Calculated properties

DFT (LDA) predicts that a 2D sheet of 3R-WS₂ in R3m, #160 (thickness 1 layer) has an E_vac − E_VBM of 5.93 eV. Experiment gives WS2 (R3m) an ionisation energy of 5.74 eV (film, 1 layer). r2SCAN+D4 predicts that a neutral Al vacancy (next to 3 Al and 8 Cu) in eta2-AlCu in C2/m, #12 (cell size N_atoms = 30) has a mean density of states in a window of roughly ±0.4 eV centred on EF of 0.230 states/eV per atom. DFT (LDA) predicts that In₃Al₂P₄As(11-20) surface in R3m, #160 (film thickness 4.0 Å) has a mean nearest-neighbour distance of 2.376 Å, a film thickness (nucleus to nucleus) of 2.934 Å and a shortest nearest-neighbor distance of 2.286 Å. DFT-PBEsol gives a substitutional Sb impurity at the Ge site in GeSi₅ in P-1, #2 (site fraction 1/4) an a-axis lattice constant of 3.896 Å, a cell parameter along the b axis of 6.752 Å, a c-axis lattice parameter of 10.25 Å, a ⟨d⟩ from the doped site to its 4 NNs of 2.575 Å and a change in cell volume per atom of 1.364 %. DFT-PBE gives ZrTiGeSi3 in C2 a V/N of 16.0 A^3/atom. DFT (LDA) gives wurtzite ZnSe(10-10) surface (film thickness 7.0 Å) a calculated lowest direct bandgap of 1.743 eV. Measurements on bulk ZnSe (wurtzite, P63mc) find a band gap of 2.83 eV. DFT-PBEsol predicts that tetragonal WSi₂ has a mean density of states in a window of roughly ±0.4 eV centred on EF of 0.136 states/eV per atom. PET-OMat-S (machine-learned potential) gives YSc₂N₃ in P-3m1, #164 (remark: without LO-TO splitting) a top zone-centre optical mode of 606 cm-1.